Calculated properties

crystal; space group; system; method; remark; result; experiment
Y2RhZn; P4/mmm; +3% biaxial strain in the (001) plane; PBE; doubtful; "density of states N(E) averaged over approximately EF ± 0.2 eV 0.740 states/eV per atom; average electron speed at the Fermi level 4.596 10⁵ m/s; strain energy Es 14.14 meV/atom"; -
Ag2NiFeF7; Imma; -; PBE+U; -; volume per atom 13.8 Å^3/atom; -
KInTe2; I4/mcm; -; PBEsol; -; "crystallographic density Dx 5.097 g cm⁻³; ⟨dNN⟩ 3.028 Å; lattice constant a 8.561 Å; c-axis length 7.274 Å; K-site bond length averaged over the 10 nearest neighbours 3.636 Å"; a = 8.52, c = 7.39 Å (diffraction)
RuCoAl2; P4/mmm; -; r2SCAN; -; "density of states N(E) averaged over approximately EF ± 0.2 eV 0.484 states/eV per atom; average electron speed at the Fermi level 4.452 10⁵ m/s"; -
Li2BiNbO6; R-3; -; SevenNet-l3i5 (machine-learned potential); -; "C44 72.90 GPa; Poisson's ratio from the Hill-averaged bulk and shear moduli 0.273; polycrystalline longitudinal sound velocity 5.958 km/s; transverse sound velocity vt of the polycrystalline aggregate 3.329 km/s; θD from the mean sound velocity 485.5 K"; -
Ag3Cu3Sn2; Pm; -; WC; -; density of states N(E) averaged over approximately EF ± 0.4 eV 0.264 states/eV per atom; -
W2MoReS8; Pmm2; -0.75% uniaxial strain along [100]; PBE+D3(BJ); -; "density of states N(E) averaged over approximately EF ± 0.4 eV 0.226 states/eV per atom; strain energy Es 0.588 meV/atom; uniaxial stress (tension positive) -1.466 GPa"; -
SnGe4STe4; R3m; +1.5% uniaxial strain along [11-20]; rev-vdW-DF2; -; effective mass of electrons 0.25 m0; -
CuBr; P4/nmm; on the lattice of CuI; PBE+D3(BJ); -; calculated lowest direct bandgap 1.020 eV; unstrained CuBr (cubic, F-43m): band gap = 2.94 eV (293 K)
SiC; P6_3/mmc; -; PBE; -; density of states N(E) averaged over approximately EF ± 0.2 eV 0.115 states/eV per atom; -
Co2NiSi6; I4/mmm; -; LDA; -; density of states N(E) averaged over approximately EF ± 0.2 eV 0.237 states/eV per atom; -
Al2Pt; I4/mcm; -; r2SCAN; -; density of states N(E) averaged over approximately EF ± 0.4 eV 0.366 states/eV per atom; -
SiO2; Fddd; +0.5% biaxial strain in the (001) plane; PBEsol; -; calculated energy gap 5.58 eV; unstrained SiO2 (amorphous): band gap = 8.9 eV (approximate)
PtAgCu2; C2/m; -; SevenNet-0 (machine-learned potential); -; bulk modulus B0 137 GPa; -
HfSi5C5Sn; P3m1; -; PBEsol; -; "lattice constant a 3.152 Å; c-axis length 17.99 Å; crystallographic density Dx 5.338 g cm⁻³; ⟨dNN⟩ 1.966 Å; min. Si–1NN distance 1.841 Å; maximum first-shell Si–neighbour separation r_max 1.932 Å"; -
Sn2SrCaZr4O12; I4/mmm; -; MACE-MPA-0 (machine-learned potential); -; lowest optical-branch frequency at the BZ center (negative for an imaginary mode) -161.3 cm-1; -
In5GaN6; P31m; -; GFN1-xTB (tight binding); -; "C44 25.67 GPa; Poisson's ratio from the Hill-averaged bulk and shear moduli 0.325; empirically estimated Vickers hardness 4.804 GPa; polycrystalline longitudinal sound velocity 4.485 km/s; transverse sound velocity vt of the polycrystalline aggregate 2.284 km/s; θD from the mean sound velocity 299.2 K"; -
KRbSn2I6; P4/mmm; -; PBE; -; enthalpy of formation -0.99 eV/atom; -
NbMoS4; P-6m2; -0.5% uniaxial strain along [1-100]; LDA; -; calculated energy gap 0.00 eV; -
TaMo3N4; P-3m1; -; MACE-MPA-0 (machine-learned potential); -; enthalpy of formation -0.54 eV/atom; -
Zr3Ag3Au2; Pmm2; -; r2SCAN+D3(BJ); -; density of states N(E) averaged over approximately EF ± 0.2 eV 0.549 states/eV per atom; -
Ruddlesden–Popper Sr4Ti3O10; -; -; SevenNet-0 (machine-learned potential); -; enthalpy of formation -3.15 eV/atom; -
Sr2Hg4TlIn; R-3m; -3.6% uniaxial strain along [0001], other dimensions held; PBEsol; -; "⟨dNN⟩ 3.105 Å; min. Hg–1NN distance 3.055 Å; maximum first-shell Hg–neighbour separation r_max 3.685 Å"; -
CsCl-type VRu; -; -; PBEsol; without LO-TO splitting; highest Γ-point phonon frequency 90 cm-1; -